{"compound": "Ti2NbGe6", "space_group": "C222", "system": "(001) surface, 6.7 Å film", "method": "hybrid DFT (HSE06)", "calculated band gap [eV]": 0.00}
{"compound": "La3P2", "space_group": "R-3m", "system": "(11-20) surface, 4.1 Å film", "method": "DFT-PBEsol", "work function [eV]": 2.33}
{"compound": "NiPt₂Si₃Ti₃(100) surface", "space_group": "#44", "system": "d_slab = 8.1 Å", "method": "HISS", "ionization potential [eV]": 4.35}
{"compound": "AlFe₅V₂", "space_group": "#21", "method": "MACE-MPA-0 (machine-learned potential)", "energy of formation [eV per atom]": -0.11}
{"compound": "IrPtRaSe₆", "space_group": "#149", "method": "hybrid DFT (HSE06)", "remark": "doubtful: it includes the strain energy of another functional's geometry", "energy of formation [eV per atom]": -0.50}
{"compound": "RuCoCu2", "space_group": "P4/mmm", "method": "DFT-PBEsol", "lowest optical phonon at the zone centre (negative if imaginary) [cm⁻¹]": 115.7}
{"compound": "CuIn₂Pd₃(101) surface", "space_group": "#123", "system": "d_slab = 9.2 Å", "method": "r2SCAN+SOC", "work function [eV]": 4.27}
{"compound": "Zr2AlSi2", "system": "(100) film, about 8 Å thick (on the ordered crystal's own axes), with Ga for the outermost Al", "method": "hybrid DFT (HSE06)", "calculated band gap [eV]": 0.00}
{"compound": "W3Mo4", "space_group": "I4/mmm", "system": "neutral W vacancy (next to 8 Mo), 35-atom cell, W-rich", "method": "hybrid DFT (HSE06)", "remark": "doubtful: it includes the strain energy of another functional's geometry", "defect formation energy [eV]": 3.85}
{"compound": "Nb2IrRh", "space_group": "P4/mmm", "method": "r2SCAN+SOC", "energy of formation [eV per atom]": -0.53}
{"compound": "Mg2Ag3PdAl4", "space_group": "P1", "method": "MACE-MPA-0 (machine-learned potential)", "remark": "doubtful", "bulk modulus [GPa]": 72}
{"compound": "C₅Nb₄Ta", "space_group": "#166", "system": "neutral V_C center (site 2 of 3), supercell of 40 atoms", "method": "BEEF-vdW", "density of states within about 0.4 eV of the Fermi level [states/eV per atom]": 0.380}
{"compound": "BaNiO₃", "space_group": "#186", "system": "Ga_Ni center, 1 of 6 replaced", "method": "DFT (r2SCAN)", "remark": "doubtful: it includes the strain energy of another functional's geometry", "substitution energy [eV]": -0.69}
{"compound": "La2GaAl5", "space_group": "Amm2", "system": "Si substituting for Ga, 1 in 4", "method": "vdW-DF3-opt2", "density of states within about 0.4 eV of the Fermi level [states/eV per atom]": 0.326}
{"compound": "NpNi2Ge2", "space_group": "I4/mmm", "method": "PBEsol+SOC", "remark": "not the ground state; doubtful", "density of states within about 0.2 eV of the Fermi level [states/eV per atom]": 2.372, "largest spin moment on one atom [μB]": 0.081, "largest orbital moment on one atom, in size [μB]": 0.135}
{"compound": "Al₃GaGe₂W₃(001) surface", "space_group": "#5", "system": "d_slab = 13.3 Å", "method": "r2SCAN+SOC", "density of states within about 0.2 eV of the Fermi level [states/eV per atom]": 0.403}
{"compound": "CNb₂", "space_group": "#164", "system": "Zr_Nb center, 1 of 18 replaced", "method": "BLYP", "remark": "doubtful: it includes the strain energy of another functional's geometry", "substitution energy [eV]": -0.11}
{"compound": "SnGeO3", "space_group": "P21/c", "system": "sheet, 2 layers", "method": "vdW-DF3-opt2", "calculated smallest direct gap [eV]": 2.081}
{"compound": "In2AlPAs2", "space_group": "P3m1", "system": "neutral In-on-As antisite (site 2 of 4), 48-atom cell", "method": "DFT-PBEsol", "remark": "doubtful", "net spin moment of the cell [μB]": 0.208, "largest spin moment on one atom [μB]": 0.025}
{"compound": "BFe", "space_group": "#63", "method": "rev-vdW-DF2", "density of states within about 0.4 eV of the Fermi level [states/eV per atom]": 0.806, "spin polarisation near the Fermi level [%]": -52.06, "largest spin moment on one atom [μB]": 1.135, "expt.": "BFe (Pnma): ordered moment = 1.1 μB (for Fe, 4 K, magnetisation)"}
{"compound": "AlAu₂Pd₃", "space_group": "#12", "system": "neutral V_Al center, 36-atom cell, μi = μi(pure element)", "method": "DFT-PBEsol", "defect formation energy [eV]": 3.34}
{"compound": "YPtSn", "space_group": "P-62m", "system": "(10-10) surface, 19.3 Å film", "method": "SOGGA", "work function [eV]": 3.34}
{"compound": "NbMo3SSe7", "space_group": "P3m1", "system": "Cl substituting for S, 1 in 4", "method": "rVV10", "density of states within about 0.4 eV of the Fermi level [states/eV per atom]": 0.330}
{"compound": "CoMn₂O₄S₂", "space_group": "#8", "method": "rVV10", "remark": "doubtful: the cell and its end members may not have kept one structure", "energy of mixing from Mn2CoO6 and Mn2CoS6 in the C2/m structure [meV/atom]": 18.36}